{"compound": "Pb6Sn4Se4TeS5", "space_group": "Pm", "method": "DFT-r2SCAN", "unit-cell parameter a [angstrom]": 7.525, "cell parameter along the b axis [angstrom]": 4.268, "lattice parameter c [angstrom]": 17.72, "ρ [g/cm³]": 6.838, "mean distance to the closest neighbouring atom [angstrom]": 2.869, "angle β between the conventional lattice vectors a and c [deg]": 97.65}
{"compound": "KYHfTiO₆", "space_group": "#216", "method": "DFT-HSE06", "unit-cell parameter a [angstrom]": 7.933, "ρ [g/cm³]": 5.992, "mean distance to the closest neighbouring atom [angstrom]": 2.114, "smallest first-neighbour distance of oxygen [angstrom]": 1.927, "maximum first-shell bond length around oxygen [angstrom]": 2.039}
{"compound": "C6H6S6", "space_group": "P21/c", "method": "HSE06+D3", "unit-cell parameter a [angstrom]": 8.100, "cell parameter along the b axis [angstrom]": 6.162, "lattice parameter c [angstrom]": 10.38, "ρ [g/cm³]": 1.779, "mean distance to the closest neighbouring atom [angstrom]": 1.311, "angle β between the conventional lattice vectors a and c [deg]": 103.0, "observed": "a = 8.111, b = 6.146, c = 10.242 Å (293 K, X-ray diffraction, on the paper's own axes)"}
{"compound": "Cs₂NiBrCl₅", "space_group": "#107", "system": "under biaxial strain of +1.2% in the (001) plane", "method": "DFT-HSE06", "unit-cell parameter a [angstrom]": 7.555, "lattice parameter c [angstrom]": 10.16, "ρ [g/cm³]": 3.330, "mean distance to the closest neighbouring atom [angstrom]": 2.571, "smallest first-neighbour distance of bromine [angstrom]": 2.378, "maximum first-shell bond length around bromine [angstrom]": 2.378}
{"compound": "Sc3CoPt2", "space_group": "P4/mmm", "method": "DFT-PBEsol", "unit-cell parameter a [angstrom]": 3.223, "lattice parameter c [angstrom]": 9.518, "ρ [g/cm³]": 9.808, "mean distance to the closest neighbouring atom [angstrom]": 2.762, "smallest first-neighbour distance of scandium [angstrom]": 2.726, "maximum first-shell bond length around scandium [angstrom]": 3.264}
{"compound": "C₂₀H₁₈", "space_group": "#5", "system": "P = 1.5 GPa", "method": "r²SCAN+D3(BJ)", "unit-cell parameter a [angstrom]": 11.54, "cell parameter along the b axis [angstrom]": 4.089, "lattice parameter c [angstrom]": 13.54, "ρ [g/cm³]": 1.430, "mean distance to the closest neighbouring atom [angstrom]": 1.115, "smallest first-neighbour distance of carbon [angstrom]": 1.081, "observed": "C20H18 (C2): a = 12.057, b = 4.742, c = 13.08 Å (single crystal, 130 K, single-crystal X-ray diffraction, on the paper's own axes)"}
{"compound": "SnGe5Se5Te", "space_group": "P2/m", "system": "at 2 GPa", "method": "DFT-r2SCAN", "unit-cell parameter a [angstrom]": 6.965, "cell parameter along the b axis [angstrom]": 4.025, "lattice parameter c [angstrom]": 9.849, "ρ [g/cm³]": 6.041, "mean distance to the closest neighbouring atom [angstrom]": 2.798, "smallest first-neighbour distance of tellurium [angstrom]": 2.879}
{"compound": "Sn₂Te₃", "space_group": "#1", "method": "DFT-HSE06", "unit-cell parameter a [angstrom]": 6.502, "cell parameter along the b axis [angstrom]": 6.582, "lattice parameter c [angstrom]": 9.437, "ρ [g/cm³]": 6.134, "mean distance to the closest neighbouring atom [angstrom]": 2.878, "smallest first-neighbour distance of tin [angstrom]": 2.925}
{"compound": "Co₅CuGa₄", "space_group": "#123", "method": "DFT-PBEsol", "unit-cell parameter a [angstrom]": 2.855, "lattice parameter c [angstrom]": 14.07, "ρ [g/cm³]": 9.223, "mean distance to the closest neighbouring atom [angstrom]": 2.446}
{"compound": "Ni₅Si", "space_group": "#189", "system": "uniaxial strain ∥ [112̄0]: +2.25%", "method": "DFT-r2SCAN", "unit-cell parameter a [angstrom]": 4.237, "lattice parameter c [angstrom]": 3.979, "ρ [g/cm³]": 8.495, "mean distance to the closest neighbouring atom [angstrom]": 2.419, "smallest first-neighbour distance of silicon [angstrom]": 2.417, "maximum first-shell bond length around silicon [angstrom]": 2.493}
{"compound": "CuGaSi₂O₆", "space_group": "#146", "system": "under biaxial strain of +2% in the (0001) plane", "method": "DFT-HSE06", "unit-cell parameter a [angstrom]": 4.840, "lattice parameter c [angstrom]": 13.49, "ρ [g/cm³]": 5.195, "mean distance to the closest neighbouring atom [angstrom]": 1.824, "smallest first-neighbour distance of gallium [angstrom]": 1.946, "maximum first-shell bond length around gallium [angstrom]": 2.159}
{"compound": "Nb₂O₅", "space_group": "#2", "method": "HSE06+D3", "unit-cell parameter a [angstrom]": 3.811, "cell parameter along the b axis [angstrom]": 5.207, "lattice parameter c [angstrom]": 5.564, "ρ [g/cm³]": 4.766, "mean distance to the closest neighbouring atom [angstrom]": 1.888, "smallest first-neighbour distance of oxygen [angstrom]": 1.843, "observed": "Nb2O5 (phase not stated): density = 4.6 g/cm³ (given as specific gravity)"}